First-principles data

According to PBEsol, Au6CSi2 (P-62m) (at 16 GPa) has a mean atomic volume of 14.3 Å3/atom. At the r2SCAN level, tetragonal SiSn (I-4m2) shows a mean atomic volume of 21.5 Å3/atom. At the PET-OMat-S+D3(BJ) (machine-learned potential) level, tetragonal tantalum vanadium oxide TaVO5 (I4mm) (at 20 GPa) shows a mean atomic volume of 14.4 Å3/atom. In the lab, TaVO5 (Pnma) at ambient pressure shows a volume of 16.19 Å³/atom (diffraction). According to PET-MAD-S 1.6 (machine-learned potential), rhombohedral SnSi4CGe4 (R3m) (at 1 GPa) has a mean atomic volume of 20.1 Å3/atom. At the PET-MAD-S 1.6 (machine-learned potential) level, cuprite (copper(I) oxide) (-3% uniaxial strain along [111]) shows a mean atomic volume of 12.7 Å3/atom. As measured, unstrained Cu2O (Pn-3m) has a volume of 12.97 Å³/atom (diffraction). At the MACE-MPA-0 (machine-learned potential) level, WC-type zirconium monotelluride shows a mean atomic volume of 23.4 Å3/atom. Measurements on it find a volume of 23.68 Å³/atom (diffraction). At the PET-MAD-S 1.6 (machine-learned potential) level, 2H-silicon carbide (P63mc) (started as wurtzite) shows a mean atomic volume of 10.4 Å3/atom. When it is measured, the volume is 10.34 Å³/atom (diffraction). According to PET-MAD-S 1.6 (machine-learned potential), tetragonal intermetallic PdAuPb4 (I422) (-2.4% biaxial strain in the (001) plane) has a mean atomic volume of 24.5 Å3/atom. At the PBEsol level, rhombohedral aluminium telluride (R-3c) shows a mean atomic volume of 26.4 Å3/atom. At the PBE level, rhombohedral SiGe (R-3m) (+2% biaxial strain in the (10-10) plane) shows a mean atomic volume of 22.8 Å3/atom. According to PBE+D3(BJ), hexagonal MoSSe (P63mc) has a mean atomic volume of 18.4 Å3/atom. According to PBEsol, rhombohedral CdZnSSe (R3m) (+1% biaxial strain in the (0001) plane) has a mean atomic volume of 23.7 Å3/atom. According to PBE, rhombohedral silver indium telluride (R3m) has a mean atomic volume of 35.2 Å3/atom. As measured, AgInTe2 (I-42d) has a volume of 33.02 Å³/atom (diffraction). According to LDA, LaZn (Pm-3m) has a mean atomic volume of 24.1 Å3/atom. When it is measured, the volume is 26.37 Å³/atom (diffraction). At the MS2 level, orthorhombic gallium indium arsenide GaIn2As3 (Cmcm) (at 6 GPa) shows a mean atomic volume of 19.9 Å3/atom. According to PBE+D3(BJ), Ga8Se7S (P3m1) (at 1.5 GPa) has a mean atomic volume of 23.2 Å3/atom. At the PET-OMAD-S (machine-learned potential) level, Na6SiWO8 (P2) (-1% biaxial strain in the (100) plane) shows a mean atomic volume of 11.6 Å3/atom. At the PBEsol level, monoclinic Bi3SbSe3Te3 (Cm) (+2% biaxial strain in the (001) plane) shows a mean atomic volume of 30.9 Å3/atom. At the PBEsol level, trigonal indium gallium phosphide InGaP2 (P3m1) shows a mean atomic volume of 22.7 Å3/atom. At the LDA level, ε-indium monoselenide shows a mean atomic volume of 27.9 Å3/atom. At the PBE level, trigonal tantalum niobium carbide TaNbC (P3m1) (-1.2% uniaxial strain along [1-100]) shows a mean atomic volume of 14.0 Å3/atom. At the r2SCAN+SOC level, rock-salt indium(III) nitride (Fm-3m) shows a mean atomic volume of 12.7 Å3/atom. As measured, InN (P63mc) has a volume of 15.39 Å³/atom (diffraction). According to PBEsol, rhombohedral SnSiGe2 (R3m) (+0.5% biaxial strain in the (10-10) plane) has a mean atomic volume of 24.9 Å3/atom. According to vdW-DF, cubic sodium lithium bromide Na3LiBr4 (P-43m) has a mean atomic volume of 34.3 Å3/atom. According to AM05, GaAl3N4 (P-43m) has a mean atomic volume of 10.7 Å3/atom. According to PBEsol, GaAlAsSb (P3m1) has a mean atomic volume of 25.7 Å3/atom. At the PET-OMAD-S (machine-learned potential) level, MgCo2O4 (Pmmn) shows a mean atomic volume of 9.4 Å3/atom. At the PBEsol level, γ-TaNO (-0.8% uniaxial strain along [100]) shows a mean atomic volume of 13.4 Å3/atom. In experiments on unstrained TaNO (C2/m), the volume is 13.51 Å³/atom (diffraction). At the PBEsol level, B11 TiAg (P4/nmm) (+0.75% uniaxial strain along [100]) shows a mean atomic volume of 16.6 Å3/atom. In experiments on unstrained TiAg (P4/mmm), the volume is 17.17 Å³/atom (diffraction). According to rVV10, hexagonal InGaSSe (P-6m2) has a mean atomic volume of 26.5 Å3/atom. At the PBEsol level, hexagonal tungsten aluminum carbide W2AlC (P63/mmc) shows a mean atomic volume of 13.1 Å3/atom. At the PBE+U level, monoclinic copper cobalt tungsten oxide CuCoW2O8 (C2/c) shows a mean atomic volume of 11.4 Å3/atom.